Calculated properties

Crystal; Space group; Case; Theory; Remark; Result; measured
Ba2HgFeS4; P4/mmm, #123; +0.5% isotropic strain within the (110) plane; SevenNet-l3i5 (machine-learned potential); -; volume 29.8 Å³/atom; -
BaNi2PbSi; I4mm, #107; -; LAK; -; density of states within about 0.2 eV of the Fermi level 0.603 states/eV per atom; -
In5AlSb6; P3m1, #156; -; RPBE+D3; doubtful: it includes the strain energy of another functional's geometry; energy of formation -0.14 eV/atom; -
AlBN2; Cm, #8; uniaxially strained by +4.5% along [010]; GGA-PBEsol; doubtful; hole mass (harmonic mean over directions) 1.326 m_e; -
indium trifluoride; Pm-3m, #221; -2.4% isotropic strain within the (001) plane; r²SCAN; -; "energy relative to the unstrained cell 19.71 meV/atom; mean in-plane stress, positive in tension -7.254 GPa"; -
zinc-blende aluminium nitride; -; uniaxially strained by +1.5% along [111]; PBEsol+D3(BJ); -; "energy relative to the unstrained cell 2.968 meV/atom; uniaxial stress, positive in tension 6.137 GPa"; -
Al2Zr2O7; C2/m; -; r²SCAN; -; hole mass (harmonic mean over directions) 1.654 m_e; -
Ga2AlSbAs2; P3m1, #156; uniaxially strained by -3% along [11-20]; GGA-PBE; -; mean transverse strain 0.691 %; -
NaTlO; P63mc, #186; -0.5% isotropic strain within the (0001) plane; GGA-PBEsol; without LO-TO splitting; top optical phonon 425 cm-1; -
VMo3P4; Pmm2, #25; uniaxially strained by +2% along [001]; LAK; -; density of states within about 0.2 eV of the Fermi level 0.528 states/eV per atom; -
HfV3O8; Pmmm, #47; in the unit cell of TiV3O8; GGA-PBEsol; -; net moment 0.25 μB/atom; -
Zn2SeTe; P3m1; -; GGA-PBE; -; calculated band gap 0.55 eV; ZnSe0.5Te0.5 (alloy, F-43m): band gap 2.3 eV
indium sesquioxide; C2/m, #12; -; r²SCAN; -; volume 12.2 Å³/atom; In2O3 (R-3c): volume 12.61 Å³/atom (diffraction)
Ni2AuSn; Fm-3m, #225; -; GGA-PBEsol; -; "density of states within about 0.2 eV of the Fermi level 0.563 states/eV per atom; mean Fermi velocity 6.297 10⁵ m/s"; -
zinc-blende boron monophosphide; -; under uniaxial strain of -4.5% in the [111] direction, other dimensions fixed; GGA-PBEsol; -; "energy relative to the unstrained cell 32.93 meV/atom; uniaxial stress, positive in tension -20.92 GPa"; -
Ge2SSe; Pm, #6; +2% isotropic strain within the (001) plane; r2SCAN+rVV10; -; "energy relative to the unstrained cell 5.208 meV/atom; mean in-plane stress, positive in tension 1.753 GPa"; -